{"compound": "gamma-GaSe", "space_group": "R3m", "system": "+2.4% uniaxial strain along [1-100], other dimensions held", "method": "PBEsol+D3", "computed band gap [eV]": 0.7, "experimental value": "unstrained GaSe (R3m): band gap = 2.1 eV (Photoluminescence)"}
{"compound": "C₁₃H₁₁Br₂N₂Sb", "space_group": "Cm", "system": "biaxially strained by +1.6% in the (001) plane", "method": "GW (G0W0 from r2SCAN)", "computed band gap [eV]": 4.3}
{"compound": "Li4HF3", "space_group": "Pm-3m", "method": "DFT-LDA", "computed band gap [eV]": 6.7}
{"compound": "Zn₅Mg₂O₇", "space_group": "Imm2", "system": "ordered, space group Imm2, 43% unlike pairs", "method": "hybrid DFT (HSE06)", "computed band gap [eV]": 2.9}
{"compound": "WMg₃N₄", "space_group": "C2/m", "method": "mBJ", "computed band gap [eV]": 2.8}
{"compound": "BeZn5Te6", "space_group": "P3m1", "method": "LAK", "computed band gap [eV]": 2.2}
{"compound": "Co₅RuMoW", "space_group": "P1", "method": "hybrid DFT (HSE06)", "computed band gap [eV]": 0.0}
{"compound": "K2MgPbI6", "space_group": "Fm-3m", "method": "hybrid DFT (HSE06)", "computed band gap [eV]": 2.8}
{"compound": "alpha-As2Te3", "space_group": "C2/m", "system": "-2.4% biaxial strain in the (100) plane", "method": "HSE06+D3", "computed band gap [eV]": 0.7, "experimental value": "unstrained As2Te3 (C2/m): band gap = 1.0 eV (298 K)"}
{"compound": "SnCu₃CdMg", "space_group": "P6₃mc", "system": "in the MgCdCu₃Ga lattice", "method": "DFT (r2SCAN)", "computed band gap [eV]": 0.0}
{"compound": "SnIn₄Se₈", "space_group": "R3m", "system": "uniaxial [1-100] strain of -1.5%", "method": "hybrid DFT (HSE06)", "computed band gap [eV]": 0.4}
{"compound": "NiMg₂O₃", "space_group": "P-3m1", "method": "HSE03", "computed band gap [eV]": 4.7}
{"compound": "magnesium silicide", "space_group": "Fm-3m", "method": "TM", "remark": "doubtful: the gap is so narrow that the bands may be crossed or inverted", "computed band gap [eV]": 0.1, "experimental value": "band gap = 0.77 eV (antifluorite, 0 K)"}
{"compound": "CoCu₂Cl₄", "space_group": "I-42m", "method": "hybrid DFT (HSE06)", "remark": "doubtful: two programs disagree under PBEsol", "computed band gap [eV]": 3.0}
{"compound": "Y6Rh2Al5InGe4", "space_group": "Amm2", "method": "r2SCAN+D3(BJ)", "computed band gap [eV]": 0.0}
{"compound": "InPd₆Mn", "space_group": "P4/mmm", "method": "DFT (PBEsol)", "computed band gap [eV]": 0.0}
{"compound": "F", "space_group": "R-3m", "system": "at 4 GPa", "method": "DD-RSH-CAM", "computed band gap [eV]": 12.4}
{"compound": "SnCdAsP", "space_group": "Ama2", "system": "ordered, space group C2, 58% unlike pairs", "method": "hybrid DFT (HSE06)", "computed band gap [eV]": 0.3}
{"compound": "TiIn₂RbCl₆", "space_group": "R3", "system": "biaxially strained by +0.75% in the (0001) plane", "method": "DFT (PBEsol)", "computed band gap [eV]": 0.0}
{"compound": "Mg₂AsN₃", "space_group": "Cmc2₁", "system": "[100], [001] shear strain component = +1.12%", "method": "DFT (r2SCAN)", "computed band gap [eV]": 3.3}
{"compound": "C₁₇H₁₅NO₄", "space_group": "P1", "system": "biaxially strained by +1% in the (001) plane", "method": "HSE06+D3(BJ)", "computed band gap [eV]": 3.4}
{"compound": "YP5", "space_group": "P21/m", "system": "+1% uniaxial strain along [100]", "method": "M06-2X", "computed band gap [eV]": 2.7}
{"compound": "C₉H₃BCl₄F₂N₂", "space_group": "P-1", "method": "HSE06+D3(BJ)", "computed band gap [eV]": 2.1}
{"compound": "chalcopyrite magnesium silicon arsenide", "system": "biaxially strained by -4.5% in the (100) plane", "method": "DFT (r2SCAN)", "computed band gap [eV]": 1.2, "experimental value": "unstrained MgSiAs2 (I-42d): band gap = 1.83 eV"}
{"compound": "InK₂CsBr₄", "space_group": "I4/mmm", "system": "pressurized to 2 GPa", "method": "DFT (r2SCAN)", "computed band gap [eV]": 2.6}
{"compound": "Mg₂Cd₅STe₆", "space_group": "Cm", "method": "hybrid DFT (HSE06)", "computed band gap [eV]": 1.8}
{"compound": "PdN₂F₁₄", "space_group": "I4/m", "system": "biaxially strained by +4.5% in the (001) plane", "method": "HSE06+D3", "computed band gap [eV]": 4.7}
{"compound": "NiMn₂O₈", "space_group": "P-3", "system": "UUD spin structure", "method": "rev-vdW-DF2", "computed band gap [eV]": 0.4}
{"compound": "Co2PtNi3", "space_group": "P3m1", "system": "-2.4% biaxial strain in the (0001) plane", "method": "DFT (PBEsol)", "computed band gap [eV]": 0.0}
{"compound": "Al5InP2As4", "space_group": "P3m1", "method": "WC", "computed band gap [eV]": 0.7}
{"compound": "Sn₂CdMgPb₂Se₆", "space_group": "C2", "system": "biaxially strained by -1% in the (010) plane", "method": "hybrid DFT (HSE06)", "computed band gap [eV]": 0.5}
{"compound": "Bi₃PtNi", "space_group": "P2₁/m", "system": "uniaxial [001] strain of -0.75%", "method": "HSE12s", "computed band gap [eV]": 0.0}